As measured, unstrained HgTe (F-43m) has a volume of 33.50 Å³/atom (diffraction). DFT-PBE predicts that mercury telluride (space group F-43m, #216) (+0.8% uniaxial strain parallel to [110]) has a cell volume per atom of 37.0 Å³/atom.

DFT-PBEsol predicts that Ti3Nb3Al2C4 (space group P-3m1) (+1% biaxial strain in the (0001) plane) has a cell volume per atom of 13.0 Å³/atom.